DFT results

[r2SCAN+rVV10] Ca3GaAs3 [Pnma]: total magnetic moment per atom = 0.0 Bohr magnetons per atom
[r2SCAN+rVV10] LiScTeSe [P3m1]: total magnetic moment per atom = 0.0 Bohr magnetons per atom
[r2SCAN] Sm3Mg7Ga4 [C2/m] (remark: 4f moments left out): total magnetic moment per atom = 0.0 Bohr magnetons per atom
[r2SCAN] Y4Ga2O9 [P21/c]: total magnetic moment per atom = 0.0 Bohr magnetons per atom
[r2SCANh] In31AsO48 [R3]: total magnetic moment per atom = 0.0 Bohr magnetons per atom
[r2SCAN] Zr2CS MAX phase [P63/mmc]: total magnetic moment per atom = 0.0 Bohr magnetons per atom
[PBEsol] BaAg2Ge2 [I4/mmm]: total magnetic moment per atom = 0.0 Bohr magnetons per atom
[r2SCAN] potassium metatantalate [Pm-3m]: total magnetic moment per atom = 0.0 Bohr magnetons per atom
[r2SCANh] In32O47S [C2]: total magnetic moment per atom = 0.0 Bohr magnetons per atom
[r2SCAN] beta-barium tetraborate: total magnetic moment per atom = 0.0 Bohr magnetons per atom
[r2SCAN+rVV10] FeNiSi [Pnma]: total magnetic moment per atom = 0.0 Bohr magnetons per atom
[PBEsol] ScGa [Cmcm]: total magnetic moment per atom = 0.0 Bohr magnetons per atom
[r2SCAN] TbAuGa2 [Cmcm] (remark: 4f moments left out): total magnetic moment per atom = 0.0 Bohr magnetons per atom
[HSE06+D3] SrBi2Se4 [R-3m]: total magnetic moment per atom = 0.0 Bohr magnetons per atom
[r2SCAN] geikielite (magnesium titanium trioxide) [R-3]: total magnetic moment per atom = 0.0 Bohr magnetons per atom
[HSEsol] SrCa3Ni4(SO4)8 [C2] (remark: the magnetic order is undecided): total magnetic moment per atom = 0.0 Bohr magnetons per atom
[r2SCAN+U+rVV10] pyrochlore Lu2V2O7 [Fd-3m]: total magnetic moment per atom = 0.2 Bohr magnetons per atom; vs experiment: net moment = 0.176 μB/atom (at 5 K, by magnetisation measurements, on a polycrystal)
[r2SCAN+U] cubic CsFeO2: total magnetic moment per atom = 0.0 Bohr magnetons per atom
[r2SCAN] Ag5Sn2 [C2/m]: total magnetic moment per atom = 0.0 Bohr magnetons per atom
[r2SCAN] K4BaNb5O15 [P4/mmm]: total magnetic moment per atom = 0.0 Bohr magnetons per atom
[r2SCAN] Ti35Nb [P-6m2]: total magnetic moment per atom = 0.0 Bohr magnetons per atom
[r2SCAN] La3Ag3Bi4 [I-43d]: total magnetic moment per atom = 0.0 Bohr magnetons per atom
[r2SCAN] La8Hf15Ir16Pt [P-4m2]: total magnetic moment per atom = 0.0 Bohr magnetons per atom
[PBEsol] MgTi [Cmme]: total magnetic moment per atom = 0.0 Bohr magnetons per atom